Simulation summary

PBEsol predicts that CdHg2S3 (C222) has an energy of formation of -0.36 eV per atom.
MACE-MPA-0 (machine-learned potential) gives tetragonal Nb2ScCsO7 (P4/mmm) an energy of formation of -2.65 eV per atom.
rev-vdW-DF2 gives Ge4SnC3 (P3m1) (remark: doubtful: it includes the strain energy of another functional's geometry) an energy of formation of 0.68 eV per atom.
PBEsol gives an atomically thin sheet of SnVTe4 an energy of formation of -0.14 eV per atom.
r2SCAN predicts that orthorhombic GeScBiTe4 (Cccm) has an energy of formation of -0.49 eV per atom.
LDA gives tetragonal SnGaCo2 (P4/mmm) (remark: doubtful: it includes the strain energy of another functional's geometry) an energy of formation of 0.04 eV per atom.
PET-OMat-S (machine-learned potential) predicts that rhombohedral Al2GaIn2N5 (R3m) has an energy of formation of -0.57 eV per atom.
rev-vdW-DF2 gives trigonal ScGe2SbS5 (P3m1) an energy of formation of -0.81 eV per atom.
RPBE gives orthorhombic Co3O2F4 (Pmn2_1) (remark: not the ground state; doubtful: it includes the strain energy of another functional's geometry) an energy of formation of -1.41 eV per atom.
PBE+U predicts that monoclinic VMnK2F8 (P2/c) has an energy of formation of -3.08 eV per atom.
In experiments on BaSi (Cmcm), the formation enthalpy is -100 kJ/mol, or -0.519 eV per atom (give or take 0.03, by Knudsen effusion). r²SCAN+D4 predicts that BaSi (Cmcm) (remark: doubtful: it includes the strain energy of another functional's geometry) has an energy of formation of -0.52 eV per atom.
LDA predicts that trigonal Zn2SnMgO4 (P3m1) has an energy of formation of -1.83 eV per atom.
PET-MAD-S 1.6 (machine-learned potential) predicts that orthorhombic Zn2Be (Amm2) has an energy of formation of 0.12 eV per atom.
PBE predicts that hexagonal NbLiCl3 (P6_3/mmc) has an energy of formation of -1.14 eV per atom.
optB88-vdW gives trigonal GaIn2As2Sb (P-3m1) (remark: doubtful: it includes the strain energy of another functional's geometry) an energy of formation of 0.00 eV per atom.
LDA predicts that rhombohedral Al4NiRu (R-3m) (remark: doubtful: it includes the strain energy of another functional's geometry) has an energy of formation of -0.38 eV per atom.